Computed values

We ran r2SCAN on rock-salt SrO (space group Fm-3m) (+1% uniaxial strain along [110]) and found that its mean atomic volume is 17.4 A^3/atom. As measured, unstrained SrO (Fm-3m) has a volume of 17.19 Å³/atom (298 K, diffraction).
When In2BAlSb4 (space group No. 6) is calculated with LDA, the density of states within about 0.2 eV of the Fermi energy is 0.084 states/eV per atom.
When Ta5V (space group No. 65) (+2.25% (010) biaxial strain, out-of-plane dimension fixed) is calculated with HSE06, the calculated energy band gap is 0.00 eV.
We ran r2SCAN on LuZrTi4Co6 (space group I4/mmm) and found that its total magnetic moment per atom is 0.41 μB/atom.
When Zr4O (space group Pm-3m) is calculated with HSE06, the density of states within about 0.2 eV of the Fermi energy is 0.564 states/eV per atom.
We ran r2SCAN on Fr2PdPtO4 (space group No. 38) and found that its density of states within about 0.4 eV of the Fermi energy is 0.708 states/eV per atom, its maximum zone-centre vibrational frequency of the computational cell is 620.0 cm⁻¹ and its alloy formation enthalpy from the Cmcm parent compounds FrPtO2 and FrPdO2 is -4.053 meV atom⁻¹.
When Al3GaGeSb2Te (space group Cm) is calculated with WC (remark: doubtful: it includes the strain energy of another functional's geometry), the alloy formation enthalpy from the I-42m parent compounds Ga4GeSb2Te and Al4GeSb2Te is 1.978 meV atom⁻¹.
We ran r2SCAN+D3(BJ)-ATM on PdCu2 (space group No. 12) (+2.4% strain along [100], no Poisson relaxation) and found that its calculated energy band gap is 0.00 eV.
We ran r2SCAN on Cs2LiIrCl6 (space group No. 225) and found that its bulk modulus B is 25 GPa.
When Ca4N2Se (space group Cmcm) is calculated with HSE06, the calculated minimum vertical band gap is 1.918 eV.
We ran HSE06 on TlNbOBr4 (space group No. 5) and found that its calculated minimum vertical band gap is 2.105 eV.
When Rb4AlGa3Si2Ge2 (space group Imm2) (+0.8% uniaxial strain along [001]) is calculated with r2SCAN, the maximum distance from Rb to its first-shell neighbors is 4.275 Å and the strain averaged over the two transverse directions is -0.126 %.
We ran HSE06 on Nb2MoAu (space group No. 123) and found that its mean atomic volume is 17.1 A^3/atom.
When Cu3Au2Sn (space group No. 12) (-3% (010) biaxial strain, out-of-plane dimension fixed) is calculated with PBEsol, the density of states within about 0.2 eV of the Fermi energy is 0.290 states/eV per atom, the energy relative to the unstrained structure is 27.07 meV atom⁻¹ and the average in-plane stress (tensile positive) is -10.31 GPa.
We ran r2SCAN on SrMn2As2 (space group I4/mmm) (at 0.5 GPa) and found that its lattice parameter a is 4.073 Å, its cell parameter along the c axis is 13.03 Å, its volumetric mass density is 5.338 g/cm3, its nearest-neighbor distance averaged over all atoms is 2.700 Å and its mean As-site bond distance (CN = 4) is 2.532 Å.
We ran LDA on LaH2Br (space group No. 166) (P = 3 GPa) and found that its mean atomic volume is 16.4 A^3/atom.
When SrCdAsI (space group No. 166) (in the SrZnAsI lattice) is calculated with HSE06+D3(BJ), the calculated energy band gap is 2.13 eV.
When AsPTe3 (space group Cm) is calculated with mBEEF (remark: doubtful: the gap is so narrow that the bands may be inverted), the reciprocal of the direction-averaged inverse hole effective mass is 0.162 m_e.
We ran vdW-DF2 on RuWCN (space group I41md) and found that its density of states within about 0.2 eV of the Fermi energy is 0.677 states/eV per atom.
When Li3YSc2S3Te3 (space group P31m) (+0.8% biaxial strain in the (10-10) plane) is calculated with HSE06, the calculated minimum vertical band gap is 2.451 eV, the energy relative to the unstrained structure is 0.844 meV atom⁻¹ and the average in-plane stress (tensile positive) is 0.680 GPa.
We ran r2SCAN on Nb4C2PS (space group No. 187) and found that its room-temperature resistivity is 33.2 μΩ cm.
We ran EAM (force field) on PtAu2 (space group No. 12) (+2.4% strain along [100], no Poisson relaxation) and found that its lowest Γ-point phonon frequency excluding acoustic modes (imaginary reported as negative) is 47.70 cm⁻¹.
When KCoO2 (space group No. 129) ((001) biaxial strain, ε = -2%) is calculated with PET-OMat-S (machine-learned potential) (remark: not the ground state; without LO-TO splitting), the ω_max(Γ) is 734 cm⁻¹.
We ran GW (G0W0@r2SCAN) on MgGaAlO4 (space group R3m) (on the lattice of MgInAlO4) and found that its calculated minimum vertical band gap is 4.395 eV.